| compound | symmetry | case | method | remark | result | observed |
|---|---|---|---|---|---|---|
| (110) monoclinic intermetallic Ca₂Pt₂Ga surface | C2/c | - | LDA | - | surface energy σ 1.16 J/m² | - |
| rhombohedral ordered ScSb₀.₅P₀.₅ | R3̄m | - | r2SCAN | - | calculated energy band gap 0.00 eV | - |
| rhombohedral scandium aluminum oxide (Sc₃AlO₆) | R3̄ | - | r2SCAN+rVV10 | - | V/N 10.9 Å^3/atom | - |
| Ni5Ir | C2/m | - | r2SCAN+rVV10 | - | mass per unit volume 12.03 g/cm3; signed distance to the hull of all other phases (positive above) 18 meV per atom; energy of cohesion 5.35 eV atom⁻¹; total density of states (TDOS) at EF 1.10 per eV per atom | - |
| Hf₂SnC MAX phase | P6₃/mmc | - | r2SCAN | - | incompressibility 147 GPa | bulk modulus 169 GPa (211 MAX phase, hexagonal, powder, 300 K, high-pressure energy-dispersive XRD in DAC) |
| tetragonal intermetallic Ta₄W | I4/m | - | r2SCAN | - | incompressibility 219 GPa | - |
| orthorhombic magnesium tin oxide (Mg₃Sn₂O₇) | Cmc2₁ | - | r2SCAN | - | mass per unit volume 5.30 g/cm3; signed distance to the hull of all other phases (positive above) 70 meV per atom; energy of cohesion 4.99 eV atom⁻¹ | - |
| 2H-MoSe2 | P63/mmc | - | rev-vdW-DF2 | - | mass per unit volume 6.85 g/cm3; signed distance to the hull of all other phases (positive above) -266 meV per atom | density 6.9 g/cm³ |
| orthorhombic ruthenium niobium oxide (RuNbO₄) | Cmmm | - | r2SCAN+rVV10 | - | V/N 11.2 Å^3/atom | - |
| tetragonal intermetallic Mn₃Co₄Al | I4/mmm | - | r2SCAN | - | mean formation energy of a set of vacancies 2.01 eV | - |
| monoclinic Li₂GeTe₃ | C2/m | - | r2SCAN+rVV10 | - | V/N 24.6 Å^3/atom | - |
| cubic mercury aluminum oxide (HgAl₂O₄) | Fd3̄m | - | r2SCAN | - | formation enthalpy -2.39 eV atom⁻¹ | - |
| TlGaSe2 | I4/mcm | - | r2SCANh | - | formation enthalpy -0.71 eV atom⁻¹ | - |
| cubic In₃SeS₃ | I4̄3m | - | r2SCAN | - | formation enthalpy -0.67 eV atom⁻¹ | - |
| (201̄) monoclinic intermetallic Ca₃Ni₂In₃ surface | C2/m | no spin | r2SCAN | - | surface energy σ 0.82 J/m² | - |
| hexagonal Fe₃Sn | - | - | r2SCAN | - | formation enthalpy 0.06 eV atom⁻¹ | - |
| tetragonal potassium cadmium germanide (KCd₂Ge₂) | I4/mmm | face: (0 0 1) | r2SCAN | - | E_surf of the energetically most favourable (001) termination 0.35 J/m²; WF of the (001) termination with the lowest surface energy 1.91 eV | - |
| rhombohedral hafnium bromide (HfBr) | R3̄m | - | r2SCAN+D4 | - | V/N 24.6 Å^3/atom | - |
| TlCu3S2 | C2/m | - | r2SCAN+rVV10 | - | incompressibility 58 GPa | - |
| orthorhombic scandium zirconium nitride (Sc₂ZrN₃) | Immm | - | r2SCAN | 100% if the elements aren't told apart | relative area of the most exposed facet family in the Wulff construction 67 % | - |
| (100) tetragonal In₂AsSe surface | P4/mmm | - | r2SCAN+rVV10 | - | E_vac − EF 4.25 eV | - |
| Ca2TiO4 | I4/mmm | - | r2SCAN+rVV10 | - | E_surf of the energetically most favourable (001) termination 1.246 J/m² | - |
| rhombohedral manganese chromium selenide (Mn₃CrSe₆) | R3̄ | - | r2SCAN | - | mass per unit volume 5.44 g/cm3; signed distance to the hull of all other phases (positive above) 43 meV per atom; energy of cohesion 3.60 eV atom⁻¹; total density of states (TDOS) at EF 0.36 per eV per atom | - |
| rhombohedral niobium molybdenum selenide (Nb₃MoSe₈) | R3m | - | r2SCAN+rVV10 | - | sliding barrier ΔE_slide 1.87 meV/Å^2; energy barrier for interlayer sliding at the more resistant gap if two exist 1.87 meV/Å^2 | - |
| triclinic yttrium zirconium oxide (Y₄Zr₃O₁₂) | P1̄ | - | r2SCAN | - | V/N 13.3 Å^3/atom | - |
| Mo15Se19 | P63/m | (10-10) surface | r2SCAN | - | r²SCAN ΔE_ads(H) -0.01 eV; r²SCAN ΔE_ads(S) -0.05 eV; E_ads(H) − E_ads(S) (r2SCAN) 0.04 eV | - |
| rhombohedral Sr₁₆MgCo₇Nb₈O₄₈ | R3̄ | - | r2SCAN+U | - | V/N 11.9 Å^3/atom | - |
| tetragonal BeCdGe₂As₄ | I4̄ | start: r²SCAN | G0W0@r2SCAN | - | min. Eg^dir (G0W0, r2SCAN start) 1.18 eV; energy of the minimum direct gap above Eg in r²SCAN-based G₀W₀ 0.03 eV | - |
| trigonal ordered GaSe₀.₅S₀.₅ | P3m1 | - | rev-vdW-DF2 | - | mass per unit volume 3.80 g/cm3; signed distance to the hull of all other phases (positive above) 164 meV per atom | - |
| tetragonal yttrium gold silicide (YAu₂Si₂) | I4/mmm | - | PBEsol | - | mean formation energy of a set of vacancies 0.75 eV | - |
| tetragonal titanium tin oxide (TiSn₂O₆) | P4₂/mnm | (110) surface | r2SCAN | - | surface energy σ 1.04 J/m² | - |
| (101̄1) rhombohedral intermetallic Mg₂RuZn₃ surface | R3̄m | - | r2SCAN | - | E_vac − EF 3.58 eV | - |